Simulation summary

tetragonal F4 Pt1 in I41md, no. 109, [110] axis strained uniaxially by +0.75% | DFT-PBEsol (remark: doubtful: the cell may not be fully relaxed) | ΔE vs. the undeformed cell: -0.090 meV per atom | applied uniaxial stress (σ > 0 for tension): 0.124 GPa
trigonal Br2 Cl4 Hf3 in P3m1, no. 156, (0001) in-plane biaxial strain of -1.5% | PET-OMat-S+D3(BJ) (machine-learned potential) | ΔE vs. the undeformed cell: 4.534 meV per atom | avg. in-plane stress (+ = tension): -2.332 GPa
orthorhombic Hg1 I2 in Cmc21, no. 36 | HSE06@PBE | computed E_g (direct): 3.023 eV; vs observed: Hg1 I2 (tetragonal, P42/nmc): band gap 2.15 eV
trigonal Ba1 Co2 F6 in P-31m, no. 162 | WC | maximum local spin moment: 2.548 μ_B
Ti2SnPtS8 in P3m1, -0.8% biaxial strain in the (0001) plane | DFT-HSE06 | computed E_g (direct): 1.308 eV
trigonal As1 In2 P1 in P-3m1, no. 164 | DFT-HSE06 (remark: doubtful: it includes the strain energy of another functional's geometry) | formation enthalpy: 0.0 eV atom⁻¹
hexagonal C3 Ge3 Si2 in P-6m2, no. 187 | rev-vdW-DF2 | cell volume per atom: 18 Å^3/atom
triclinic Ga3 In1 La4 O12 in P-1, no. 2 | DFT-PBEsol | frequency of the lowest Γ-point optical mode (negative values denote imaginary frequencies): 83.96 cm⁻¹
MgPb3Se3Te in Pmm2 | N12 (remark: doubtful: the gap is so narrow that the bands may be inverted) | harmonic average of the effective mass of holes over crystal directions: 0.106 m₀
V2Mn in I4/mmm | r2SCAN+SOC | near-Fermi-level density of states (DOS, window half-width ≈ 0.2 eV): 0.464 states/eV per atom
tetragonal Pt3 Ru1 Si4 Ti2 in P-4m2, no. 115, pressure: 15 GPa | LAK | near-Fermi-level density of states (DOS, window half-width ≈ 0.2 eV): 0.368 states/eV per atom
cubic Cr7 Ge1 in Pm-3, no. 200, (111) in-plane biaxial strain of -1% | DFT-r2SCAN | near-Fermi-level density of states (DOS, window half-width ≈ 0.2 eV): 0.760 states/eV per atom | ΔE vs. the undeformed cell: 2.702 meV per atom | avg. in-plane stress (+ = tension): -3.730 GPa
rhombohedral Cr7 Nb6 in R-3m, no. 166 | DFT-r2SCAN | crystal density: 8.033 g cm⁻³ | mean nearest-neighbour distance: 2.579 angstrom | lattice parameter a: 4.899 angstrom | c lattice constant: 27.50 angstrom | mean first-shell distance at the Cr site: 2.673 angstrom
corundum-type Mg4Ta2O9 in P-3c1 | MACE-MPA-0 (machine-learned potential) | cell volume per atom: 11 Å^3/atom; vs observed: volume 10.82 Å³/atom (diffraction)
tetragonal Ir1 Ru2 Sc1 in P4/mmm, no. 123 | DFT (LDA) | formation enthalpy: -0.2 eV atom⁻¹
monoclinic Al2 Ga3 N2 P3 in Cm, no. 8 | PBEsol0 | computed E_g (direct): 1.492 eV
orthorhombic Ba1 Ir1 in Pnma, no. 62 | SCAN (remark: doubtful: it includes the strain energy of another functional's geometry) | structural energy difference relative to the R-3m form: 26.19 meV per atom
full-Heusler Co2MnGa | AM05 | magnetic moment per atom: 1.0 μB/atom; vs observed: saturation moment per atom 1.01 μB (cubic Heusler)
Nb5Mo3 in P4/mmm | DFT-HSE06 | formation enthalpy: -0.1 eV atom⁻¹
tetragonal Cr1 Li2 O4 Rb1 in I-42m, no. 121, magnetic moments reversed on every other (001) plane | vdW-DF-cx | magnetic moment per atom: 0.0 μB/atom
CsCl-type RhAl, (001) in-plane biaxial strain of +0.75% | AM05 | near-Fermi-level density of states (DOS, window half-width ≈ 0.2 eV): 0.313 states/eV per atom | mean carrier speed at the Fermi energy: 5.196 10⁵ m/s | ΔE vs. the undeformed cell: 1.645 meV per atom | avg. in-plane stress (+ = tension): 2.796 GPa
hexagonal As1 C1 Hf2 in P63/mmc, no. 194 | TPSS | near-Fermi-level density of states (DOS, window half-width ≈ 0.2 eV): 0.539 states/eV per atom
monoclinic Ag1 Al5 Co2 Ni2 in P2/m, no. 10 | DFT-r2SCAN | crystal density: 6.412 g cm⁻³ | mean nearest-neighbour distance: 2.477 angstrom | lattice parameter a: 6.530 angstrom | length of lattice vector b: 2.805 angstrom | c lattice constant: 6.765 angstrom | cell angle beta (conventional cell): 92.37 degrees
tetragonal Ge2 Ni2 Pd1 Rh1 in P4mm, no. 99 | RPA@r2SCAN | formation enthalpy: -0.4 eV atom⁻¹
hexagonal Cl3 Co1 Cs1 in P63/mmc, no. 194 | DFT-r2SCAN | magnetic moment per atom: 0.6 μB/atom
orthorhombic Bi1 La4 Mg4 O2 P3 in Amm2, no. 38 | r2SCAN+D3(BJ)-ATM | near-Fermi-level density of states (DOS, window half-width ≈ 0.4 eV): 0.449 states/eV per atom
hexagonal As2 Li1 Pd1 Sr2 in P-6m2, no. 187, [010] axis strained uniaxially by -0.5% | DFT-r2SCAN | cell volume per atom: 24 Å^3/atom
monoclinic Au5 Mn1 in C2/m, no. 12 | PBEsol+DMFT | largest paramagnetic-state d-shell local moment at long times: 3.970 μ_B | instantaneous d-shell moment (maximum over sites): 4.044 μ_B
hexagonal Ag1 Pb1 Y1 in P63/mmc, no. 194 | SevenNet-0 (machine-learned potential) (remark: doubtful: it relaxed to a cell whose proportions differ from the given one's by over 8%; without LO-TO splitting) | ω_max(Γ): 141 cm⁻¹
trigonal Br1 H3 Pb2 in P-3m1, no. 164 | DFT-HSE06 | near-Fermi-level density of states (DOS, window half-width ≈ 0.2 eV): 0.011 states/eV per atom
tetragonal Ba3 Ca1 S4 in I4/mmm, no. 139 | DFT-HSE06 | computed band gap: 3.2 eV
tetragonal Ag1 Ga2 Li1 Se4 in I-4, no. 82 | DFT-PBEsol | elastic constant C13: 40.82 GPa | elastic constant C33: 60.39 GPa | elastic constant C44: 24.81 GPa | Voigt-Reuss-Hill Poisson ratio ν_VRH: 0.332 | speed of sound (longitudinal, polycrystalline): 3.783 km s⁻¹ | speed of sound (shear waves, polycrystal): 1.896 km s⁻¹